wurtzite-derived Mg₂PN₃ by PET-OMat-S (machine-learned potential) → directionally averaged lattice thermal conductivity κ_L at 300 K 22.80 W m⁻¹ K⁻¹, average κ_L at 300 K (isotopically pure) 23.36 W m⁻¹ K⁻¹
indium oxide (#160) by PET-OMat-S (machine-learned potential) → directionally averaged lattice thermal conductivity κ_L at 300 K 5.117 W m⁻¹ K⁻¹, κ_L perpendicular to c at 300 K 5.165 W m⁻¹ K⁻¹, lattice thermal conductivity in the c direction at 300 K 5.020 W m⁻¹ K⁻¹, average κ_L at 300 K (isotopically pure) 5.121 W m⁻¹ K⁻¹ [experiment: In2O3 (Ia-3): thermal conductivity 10 W/(m K) (300 K), thermal conductivity 15 W/(m K) (single crystal, 300 K), thermal conductivity 10 W/(m K) (ceramic, 298 K, approximate value)]
In₅GaN₆ (#157) by PET-OMat-S (machine-learned potential) → directionally averaged lattice thermal conductivity κ_L at 300 K 54.72 W m⁻¹ K⁻¹, κ_L perpendicular to c at 300 K 51.84 W m⁻¹ K⁻¹, lattice thermal conductivity in the c direction at 300 K 60.48 W m⁻¹ K⁻¹, average κ_L at 300 K (isotopically pure) 55.54 W m⁻¹ K⁻¹
Hg₂SnGeAs₄ (#82) by DFT-PBEsol (remark: doubtful; metallic, and in good metals electrons carry most of the heat; the lattice part leaves out scattering by electrons, so may be too high) → directionally averaged lattice thermal conductivity κ_L at 300 K 1.364 W m⁻¹ K⁻¹, lattice thermal conductivity in the c direction at 300 K 1.184 W m⁻¹ K⁻¹, average κ_L at 300 K (isotopically pure) 1.369 W m⁻¹ K⁻¹